Calculated properties

According to r2SCANh, hexagonal magnesium boron nitride (space group P6_3/mmc) ((0001) biaxial strain, ε = +1.5%) has a mean atomic volume of 13 Å^3/atom. Experimentally, unstrained Mg3BN3 (P63/mmc) has a volume of 12.46 Å³/atom (diffraction). According to DFT-HSE06, LaYTl2Te3S (space group Pm) has a computed min. direct gap of 1.849 eV. According to PET-OMat-S (machine-learned potential), tetragonal Co-Pt-Ni compound Co5PtNi2 (space group I4/mmm) has a compression modulus of 192 GPa. At the DFT (LDA) level, rhombohedral zinc scandium oxide Zn3Sc2O6 (space group R3m) (remark: doubtful: it includes the strain energy of another functional's geometry) shows a ΔH_f of -2.6 eV/atom. According to HSE06+D3(BJ), orthorhombic copper germanate (uniaxial strain ∥ [010]: -1%) (remark: not the ground state; without LO-TO splitting) has a highest phonon wavenumber at q = 0 (without LO–TO splitting) of 902 cm⁻¹. Measurements on unstrained CuGeO3 (orthorhombic, Pmma) find a highest zone-centre phonon of 880 cm⁻¹ (powder, 300 K, FT-Raman spectroscopy). According to PET-OMat-S (machine-learned potential), Y2LuAuZn2 (space group P-3m1) has a polycrystalline shear modulus in the Voigt-Reuss-Hill approximation of 34.92 GPa, a Young's modulus (Voigt–Reuss–Hill average) of 89.78 GPa, a C11 of 121.0 GPa, a C12 of 47.60 GPa, a C13 of 42.17 GPa and a C33 of 121.8 GPa. At the r2SCAN+D3(BJ) level, ZrSn2S2Se4 (space group P3m1) (-2.4% uniaxial strain along [0001]) shows a mean atomic volume of 24 Å^3/atom. According to r2SCAN+SOC, orthorhombic titanium niobium ruthenium nitride TiNb2RuN2 (space group Imm2) (cell parameters taken from TiMo2RuN2) has an average DOS within approximately ±0.2 eV of the Fermi level of 0.435 states/eV per atom. According to r2SCAN+rVV10, monoclinic indium gallium telluride InGaTe3 (space group P2_1/m) has a mean atomic volume of 34 Å^3/atom. According to DFT-PBEsol, cubic barium strontium oxide Ba3SrO4 (space group Pm-3m) (under +4.5% shear between [110] and [001]) has a computed bandgap energy of 1.9 eV. At the MACE-MPA-0 (machine-learned potential) level, stannite-type Cu2HgSnS4 ((001) biaxial strain, ε = -1.5%) (remark: without LO-TO splitting) shows a highest phonon wavenumber at q = 0 (without LO–TO splitting) of 319 cm⁻¹. According to TPSS, trigonal francium rubidium silver telluride FrRbAg2Te2 (space group P-3m1) has a ΔH_f of -0.6 eV/atom. According to BEEF-vdW, cubic Li-Pd-Sn compound LiPd2Sn (space group Fm-3m) (cell parameters taken from ZrPd2Sn) has an average DOS within approximately ±0.2 eV of the Fermi level of 0.463 states/eV per atom and an average v_F of 7.712 10⁵ m/s. According to PET-MAD-S 1.6+D3(BJ) (machine-learned potential), monoclinic InAl3Sb2As2 (space group Cm) ((010) biaxial strain, ε = +1.6%) has a mean atomic volume of 27 Å^3/atom. According to DFT-r2SCAN, tetragonal Ir-Pd-In-Ga compound Ir2PdIn2Ga (space group I4mm) has an average DOS within approximately ±0.4 eV of the Fermi level of 0.247 states/eV per atom, a highest Gamma-point phonon wavenumber of the calculated cell of 214.1 cm⁻¹ and a mixing energy relative to Ir2PdGa3 and Ir2PdIn3 in the P4/mmm structure of 30.17 meV/atom. According to DFT-PBEsol, Ge2C (space group I-4m2) has a lowest zone-centre optic mode frequency (negative when imaginary) of 86.47 cm⁻¹. At the mBEEF level, BaGa2Ge2 (space group I4/mmm) shows a ΔH_f of -0.4 eV/atom. At the PBEsol+U level, MgCu2Zn2O5 (space group R3m) (remark: doubtful: a missing or small moment may come from starting with too little spin, or none) shows a computed bandgap energy of 0.0 eV. According to DFT-PBEsol, orthorhombic Ta-W compound TaW5 (space group Cmmm) has an average DOS within approximately ±0.2 eV of the Fermi level of 0.378 states/eV per atom, a polycrystalline shear modulus in the Voigt-Reuss-Hill approximation of 141.3 GPa, a Young's modulus (Voigt–Reuss–Hill average) of 367.0 GPa, a Poisson's ratio (Voigt–Reuss–Hill average) of 0.299, a polycrystalline P-wave velocity of 5.079 km/s and a transverse wave speed c_T in a polycrystalline solid of 2.720 km/s. According to DFT-PBEsol, orthorhombic cadmium mercury sulfide CdHgS2 (space group Pmc2_1) has a ΔH_f of -0.4 eV/atom. At the DD-PBE0 level, rhombohedral BiFeO3 (space group R3c) (-1.5% uniaxial strain along [0001], other dimensions held) shows a total magnetic moment per atom of 0.0 Bohr magnetons per atom. When BiFeO3 (perovskite) is measured, the saturation moment per atom is 0.01 μB (in a saturating field, 5 K, weak ferromagnetism of canted antiferromagnet, epitaxial film, SQUID magnetometry). According to DFT-PBEsol, hexagonal cesium arsenate (space group P6_3) (cell parameters taken from Tl3AsO4) has a lowest zone-centre optic mode frequency (negative when imaginary) of 49.81 cm⁻¹, a mean clamped-ion dielectric constant of 3.269, a directionally averaged long-wavelength refractive index of 1.808 and a n_e − n_o of 0.008. At the PET-OMat-S (machine-learned potential) level, tetragonal Ti-Nb-Co compound Ti4NbCo3 (space group P4/mmm) shows a lowest zone-centre optic mode frequency (negative when imaginary) of 74.78 cm⁻¹. At the DFT-PBEsol level, orthorhombic Zr3SiS (space group Cmcm) shows a θ_D from elastic constants of 408.8 K.